Computed values

With vdW-DF2, we obtain for hexagonal perovskite Ba5Ta4O15 a heat of formation of -3.39 eV per atom.
Calculations on half-Heusler TiPtSn with AM05 yield a heat of formation of -0.83 eV per atom.
With HSE06, corrected for spin-orbit coupling, we obtain for ThOS (P4/nmm) a heat of formation of -3.24 eV per atom.
With rev-vdW-DF2, we obtain for Heusler LiPd2Ge (Fm-3m, cubic) a heat of formation of -0.59 eV per atom.
Calculations on Na2Ga2GeS6 (Fdd2) with DFT (PBEsol) yield a heat of formation of -0.82 eV per atom.
Calculations on D024 TiPd3 (P63/mmc, hexagonal) with HSE06 hybrid DFT yield a heat of formation of -0.73 eV per atom. Experimentally, it has a formation enthalpy of -260 kJ/mol (powder, direct synthesis calorimetry).
With BEEF-vdW, we obtain for monoclinic europium(III) phosphate a heat of formation of -2.68 eV per atom. When it is measured, the formation enthalpy is -1870 kJ/mol (powder, 298 K, oxide melt solution calorimetry).
Calculations on monoclinic sodium antimony disulfide (C2/c, monoclinic) with r2SCAN+D4 yield a heat of formation of -0.81 eV per atom.